HSE06 predicts that B16 Cs2 F24 N16 Si3 Sn5 (P1) (remark: without LO-TO splitting) has a highest zone-center phonon of 1551 cm⁻¹.
r²SCAN predicts that CuIn₂AlO₅ (copper indium aluminum oxide) (P6̄m2) (remark: without LO-TO splitting) has a highest zone-center phonon of 749 cm⁻¹.
PBEsol+U predicts that Cs2 F6 Mn1 O6 Ta2 Zr1 (C2/m) (remark: without LO-TO splitting) has a highest zone-center phonon of 906 cm⁻¹.
r²SCAN predicts that Gd₅Sc₃O₁₂ (gadolinium scandium oxide) (I2₁2₁2₁) (remark: without LO-TO splitting) has a highest zone-center phonon of 606 cm⁻¹.
r²SCAN gives Sc3Cu3Sb4 (I-43d) (remark: without LO-TO splitting) a highest zone-center phonon of 238 cm⁻¹.
r2SCANh predicts that YMg₅Al₉C₁₀ (yttrium magnesium aluminum carbide) (P1) (remark: without LO-TO splitting) has a highest zone-center phonon of 760 cm⁻¹.
r²SCAN gives LaGaAs2 (Cmc21) (remark: without LO-TO splitting) a highest zone-center phonon of 265 cm⁻¹.
B3LYP predicts that Al1 B1 Li1 Mg1 Na1 Te5 (C222₁) (remark: without LO-TO splitting) has a highest zone-center phonon of 509 cm⁻¹.
r²SCAN predicts that B4 Ge1 O14 Si1 Sr4 (P4̄) (remark: without LO-TO splitting) has a highest zone-center phonon of 1222 cm⁻¹.
r2SCANh predicts that O6 Po1 Ti2 (C2/c) (remark: without LO-TO splitting) has a highest zone-center phonon of 825 cm⁻¹.
r²SCAN gives Ga₄NbO₈ (gallium niobium oxide) (C2/m) (remark: without LO-TO splitting) a highest zone-center phonon of 804 cm⁻¹.
r²SCAN predicts that Al2 Mg1 P4 Si1 (Cm) (remark: without LO-TO splitting) has a highest zone-center phonon of 487 cm⁻¹.
PBE0 predicts that CaFe2O4-type BaLa₂O₄ (remark: without LO-TO splitting) has a highest zone-center phonon of 548 cm⁻¹.
r2SCAN+U gives FeAl2O4 (I41/amd) (remark: without LO-TO splitting) a highest zone-center phonon of 784 cm⁻¹.
r2SCAN+rVV10 gives CaMgSn₂S₄ (calcium magnesium tin sulfide) (R3̄m) (remark: without LO-TO splitting) a highest zone-center phonon of 324 cm⁻¹.
r2SCANh predicts that SrSn₃S₄ (strontium tin sulfide) (R3) (remark: without LO-TO splitting) has a highest zone-center phonon of 272 cm⁻¹.
r2SCAN+U gives calcium metavanadate (C2/m) (remark: without LO-TO splitting) a highest zone-center phonon of 934 cm⁻¹. Experimentally, it has a highest zone-centre phonon of 958 cm⁻¹ (powder, Raman spectroscopy).
r²SCAN gives TiSi2O6 (C2) (remark: without LO-TO splitting) a highest zone-center phonon of 1109 cm⁻¹.
r²SCAN predicts that TlLaO₃ (thallium lanthanum oxide) (P6₃cm) (remark: without LO-TO splitting) has a highest zone-center phonon of 577 cm⁻¹.
HSE06 predicts that TaAs4O8F (P4mm) (remark: without LO-TO splitting) has a highest zone-center phonon of 990 cm⁻¹.
r²SCAN predicts that niobyl phosphate (Cc) (remark: without LO-TO splitting) has a highest zone-center phonon of 1157 cm⁻¹.
r2SCAN+U predicts that Al1 B2 Mo1 O6 (R3̄) (remark: without LO-TO splitting) has a highest zone-center phonon of 1269 cm⁻¹.
r²SCAN predicts that BiInS3 (Pnma) (remark: without LO-TO splitting) has a highest zone-center phonon of 318 cm⁻¹.
r²SCAN gives cubic CaHfF₆ (remark: without LO-TO splitting) a highest zone-center phonon of 643 cm⁻¹.